Simulation summary

Na6VBr6Cl2 [Fm-3m, No. 225] by HSE06 → calculated smallest direct band-gap energy E_g,dir 4.27 eV
SnMo5O8 [P21/c, No. 14] by HSE06 → calculated smallest direct band-gap energy E_g,dir 0.52 eV
CdSnSbP [Cc] by GW (G0W0@HSE06) → calculated smallest direct band-gap energy E_g,dir 0.66 eV, QP renormalization factor Z_VBM 0.76, Z factor at the conduction band edge 0.77, calculated band gap with SOC 0.61 eV, calculated spin-orbit-corrected direct band-gap energy 0.61 eV
BaVN3 [Cmcm, No. 63] by HSE06 → calculated smallest direct band-gap energy E_g,dir 0.34 eV, calculated band gap with SOC 0.28 eV, calculated spin-orbit-corrected direct band-gap energy 0.34 eV
LiCuF4 [C2/m, No. 12] by HSE06 → calculated smallest direct band-gap energy E_g,dir 3.50 eV, calculated band gap with SOC 3.26 eV
Mg4VN4 [P-1, No. 2] by HSE06 → calculated smallest direct band-gap energy E_g,dir 0.47 eV
Fr2NaSbCl6 [Fm-3m, No. 225] by HSE06 → calculated smallest direct band-gap energy E_g,dir 4.08 eV, calculated band gap with SOC 3.79 eV, calculated spin-orbit-corrected direct band-gap energy 3.98 eV
LaGdCu2O2Se2 [P4mm, No. 99] by r2SCAN → calculated smallest direct band-gap energy E_g,dir 1.78 eV
Rb2NaVS4 [Fddd] by HSE06 → calculated smallest direct band-gap energy E_g,dir 2.72 eV, calculated band gap with SOC 2.72 eV
HgAl2Te4 [I-4, No. 82] by HSE06 → calculated smallest direct band-gap energy E_g,dir 1.96 eV, calculated band gap with SOC 1.67 eV, calculated spin-orbit-corrected direct band-gap energy 1.67 eV
C20H40CuN6O8 [P-1, No. 2] by HSE06 → calculated smallest direct band-gap energy E_g,dir 4.28 eV
Rb2U3NbO12 [C2/m, No. 12] by r²SCAN+U → calculated smallest direct band-gap energy E_g,dir 1.44 eV, calculated band gap with SOC 1.09 eV
TiBr2F [Immm, No. 71] by HSE06 → calculated smallest direct band-gap energy E_g,dir 2.65 eV
Li2MnBr5 [Cm] by r²SCAN+U+rVV10 → calculated smallest direct band-gap energy E_g,dir 0.88 eV
CaSn(PO4)2 [C2/c, No. 15] by HSE06 → calculated smallest direct band-gap energy E_g,dir 5.84 eV, calculated band gap with SOC 5.63 eV, calculated spin-orbit-corrected direct band-gap energy 5.84 eV
CrF4 [I41md] by HSE06 → calculated smallest direct band-gap energy E_g,dir 3.29 eV
RbInAl2Cl8 [R-3, No. 148] by HSE06 → calculated smallest direct band-gap energy E_g,dir 5.13 eV, calculated band gap with SOC 5.06 eV
Na2H2P2O6·6H2O [C2/c, No. 15] by HSE06 → calculated smallest direct band-gap energy E_g,dir 6.84 eV, calculated band gap with SOC 6.83 eV
Na2CuMnS4 [C2, No. 5] by HSE06 → calculated smallest direct band-gap energy E_g,dir 0.19 eV
BaSO4 [I41/amd, No. 141] by HSE06 → calculated smallest direct band-gap energy E_g,dir 7.74 eV, calculated band gap with SOC 7.74 eV
K3Pu2VS6 [C2/m, No. 12] by HSE06 → calculated smallest direct band-gap energy E_g,dir 1.01 eV
Cs2Al2O3F2 [C2/m, No. 12] by HSE06 → calculated smallest direct band-gap energy E_g,dir 6.00 eV, calculated band gap with SOC 6.00 eV
Bi2CmO4I [P4/mmm, No. 123] by HSE06 → calculated smallest direct band-gap energy E_g,dir 2.11 eV
Tl2Te3 [C2/c, No. 15] by HSE06 → calculated smallest direct band-gap energy E_g,dir 1.10 eV, calculated band gap with SOC 0.67 eV, calculated spin-orbit-corrected direct band-gap energy 0.94 eV [observed: band gap = 0.68 eV, band gap = 0.7 eV (single crystal, conductivity and Hall effect)]